Computed values

compound  symmetry  case  functional  remark  result  observed
Y2Rh4AlGa3  Amm2  -  MACE-MPA-0 (machine-learned potential)  without LO-TO splitting  highest zone-center phonon 335 cm-1  -
Cd2Zn3S2Se3  Imm2  -  Stillinger-Weber (force field)  -  lowest optical phonon at the zone centre (negative if imaginary) 50.59 cm⁻¹  -
tetragonal Zn2STe  I-42d  -  r2SCAN  -  density 5.088 g/cm³; mean distance to the nearest neighbour 2.428 Å; lattice constant a 5.750 Å; lattice constant c 11.47 Å; mean distance from the Zn site to its 4 nearest neighbours 2.495 Å  -
tetragonal Al2ZnGeN4  I-42m  -  r2SCAN  -  static dielectric constant 8.8  -
Heusler AlNi2Ta  -  -  vdW-DF3-opt1  -  density of states within about 0.2 eV of the Fermi level 0.579 states/eV per atom; mean Fermi velocity 3.563 10⁵ m/s  -
trigonal Ti2C  R-3m  -  rMS-RPBEl  doubtful: it includes the strain energy of another functional's geometry  energy relative to the Fd-3m structure 11.41 meV/atom  -
orthorhombic GeSi2  Imma  ε_[010] = -0.5%, uniaxial  r2SCAN  -  energy relative to the unstrained cell 0.293 meV/atom; uniaxial stress, positive in tension -0.835 GPa  -
trigonal Cd2OS  P3m1  at p = 1.5 GPa  optPBE-vdW  without LO-TO splitting  highest zone-center phonon 403 cm-1  -
rhombohedral SrCdICl3  R3m  -  PBEsol  -  elastic Debye temperature 113.2 K  -
monoclinic ZrSnGe2O7  C2  -  HSE06  -  calculated band gap 4.09 eV  -
MgPd2Ag  P4/mmm  -  r2SCAN  -  formation energy -0.44 eV/atom  -
trigonal BiTaBaO6  P312  -  r2SCAN0+SOC  -  calculated smallest direct gap 4.237 eV  -
monoclinic Sn3CdZnO8  Cm  ε_[010] = +1.5%, uniaxial  r2SCAN+D3(BJ)-ATM  -  mean electronic relative permittivity 3.979; long-wavelength refractive index (mean over directions) 1.995  -
monoclinic GeTe2  P2_1/c  at p = 3 GPa  HSE06+D3(BJ)  -  calculated band gap 0.00 eV  GeTe2 (phase not stated): optical gap 0.81 eV (film, annealed at 160 °C, partly crystallised, Tauc plot)
rhombohedral ZrAs  R3m  -  r2SCAN  doubtful  resistivity from phonons at 300 K (in the basal plane) 45.06 μΩ cm; resistivity from phonons at 300 K (along c) 92.21 μΩ cm; electron-phonon coupling constant λ 0.137; electrons' mean free path at 300 K 10.33 nm  ZrAs (P63/mmc): resistivity 393 μΩ cm (powder, 300 K, four-lead)
rhombohedral GaPd2La  R-3m  -  PBEsol  -  resistivity times mean free path, ρλ (mean over directions) 12.11 10⁻¹⁶ Ω m²; resistivity times mean free path, ρλ (in the basal plane) 9.818 10⁻¹⁶ Ω m²; resistivity times mean free path, ρλ (along c) 22.65 10⁻¹⁶ Ω m²; Poisson's ratio (Hill average) 0.350; longitudinal speed of sound in a polycrystal 3.960 km/s; transverse speed of sound in a polycrystal 1.905 km/s  -
Pb2Sn2Se2STe  Pmmm  -  LDA  -  formation energy -0.42 eV/atom  -
rhombohedral AlNaSe2  R-3m  -  PBEsol  -  electron effective mass 0.35 m_e  -
scheelite-type CaMoO4  I41/a  -0.5% biaxial strain in the (110) plane  HSE06  -  calculated smallest direct gap 5.045 eV; energy relative to the unstrained cell 0.281 meV/atom; mean in-plane stress, positive in tension -0.681 GPa  unstrained CaMoO4 (tetragonal scheelite, I41/a): band gap 4.5 eV (single crystal, optical absorption)
tetragonal Rh3Hf2Y  P4/mmm  -  BEEF-vdW  -  lowest optical phonon at the zone centre (negative if imaginary) 53.05 cm⁻¹  -
tetragonal AuAg2AsSe4  I-4  -  r2SCAN  -  density of states within about 0.2 eV of the Fermi level 0.074 states/eV per atom  -
monoclinic MgLi2GeS2Se2  C2  -  DD-PBE0  -  calculated smallest direct gap 3.692 eV  -
trigonal Al3ScN4  P3m1  +0.5% equibiaxial strain in (0001)  PBEsol  -  lowest optical phonon at the zone centre (negative if imaginary) 123.2 cm⁻¹; mean lattice thermal conductivity at 300 K 86.80 W/(m K); lattice thermal conductivity across the c axis at 300 K 109.4 W/(m K); lattice thermal conductivity along the c axis at 300 K 41.64 W/(m K); mean lattice thermal conductivity at 300 K with a single isotope of each element 86.86 W/(m K)  -
orthorhombic AlGa2BP4  Amm2  ε_[010] = -3%, uniaxial  r2SCAN  doubtful  mean electronic relative permittivity 9.280; long-wavelength refractive index (mean over directions) 3.046  -
YNbO4  Cmc21  -  DD-r2SCANH  -  calculated band gap 5.21 eV  YNbO4 (C2/c): optical gap 4.3 eV (luminescence excitation spectrum)
Rb2InBi  Cmcm  -  PBEsol  -  elastic Debye temperature 96.47 K  -
tetragonal HgK2Se2  I4/mmm  -  sX-LDA  -  calculated band gap 1.96 eV  -
hexagonal Zr2S  P6_3/mmc  -  HSE06  -  volume 20.1 Å³/atom  -
rhombohedral PbLa2SrO6  R-3  -  PBEsol  -  elastic Debye temperature 325.6 K  -
cubic In4Co  Pm-3m  -  SCAN  doubtful: it includes the strain energy of another functional's geometry  formation energy 0.06 eV/atom  -
fluorite-type SrCl2  -  ε_[110] = -1.6%, uniaxial  rev-vdW-DF2  -  lowest optical phonon at the zone centre (negative if imaginary) 138.6 cm⁻¹  -
monoclinic Al2AuPt3Mg4  C2  -  HISS  -  calculated band gap 0.00 eV  -